Crystal, Space group, System, Method, Remark, Result, measured
Ni2CuAl, P4/mmm, -, PBEsol, -, density of states within about 0.2 eV of the Fermi energy 0.252 states/eV per atom; Fermi-surface average of vF 4.745 10⁵ m/s; GH 89.85 GPa; Young's modulus E in the Hill approximation 232.4 GPa; elastic constant C11 275.1 GPa; elastic constant C12 122.4 GPa, -
Y6WO12, R-3, -1% uniaxial strain along [0001], HSE06, -, volume per atom 13.4 Å^3/atom, unstrained Y6WO12 (R-3): volume = 13.45 Å³/atom (diffraction)
hexagonal Eu₄PdCuZn₂, P6̄m2, -, rVV10, -, bulk modulus B0 27 GPa, -
güggenite (MgCu₂O₃), -, -1% uniaxial strain along [100], optPBE-vdW, "doubtful: the average over energy may be far from the value at the Fermi level itself, and can even change the other way", density of states within about 0.4 eV of the Fermi energy 0.386 states/eV per atom, -